When TaCu3 (Pm-3m) is calculated with EAM (force field), the mean atomic volume is 12.5 Å³/atom.
When A15 Nb3Ir is calculated with SCAN+rVV10, the mean atomic volume is 16.7 Å³/atom. When Nb3Ir (Pm-3n) is measured, the volume is 16.92 Å³/atom (diffraction).
We ran MS-PBEl on Ga3AlN2As2 (Cm) and found that its mean atomic volume is 16.6 Å³/atom.
When B7AlN4P4 (P3m1) is calculated with r2SCAN-L, the mean atomic volume is 9.5 Å³/atom.
When CaPtP (I41md) is calculated with r2SCAN+rVV10, the mean atomic volume is 19.3 Å³/atom.
We ran HSE06 on Cd3Zn2S4Se (R3m) (uniaxial [11-20] strain of -0.5%) and found that its mean atomic volume is 23.8 Å³/atom.
We ran r²SCAN on Ni2Ga2Ge (P-3m1) and found that its mean atomic volume is 13.7 Å³/atom.
When MnZnSi (I4/mmm) is calculated with HSE12s (remark: doubtful), the mean atomic volume is 17.6 Å³/atom.
When Ti4Zn (I4/mmm) is calculated with PBEsol, the mean atomic volume is 16.0 Å³/atom.
We ran r2SCAN+SOC on HfSi (Fm-3m) and found that its mean atomic volume is 19.0 Å³/atom. Experiment gives HfSi (Pnma) a volume of 16.97 Å³/atom (diffraction).
We ran PET-OMAD-S (machine-learned potential) on antifluorite Mg2Sn and found that its mean atomic volume is 25.5 Å³/atom. Measurements on it find a volume of 25.80 Å³/atom (diffraction).
We ran r2SCAN+rVV10 on RbScZnBr3Cl3 (P1) and found that its mean atomic volume is 30.6 Å³/atom.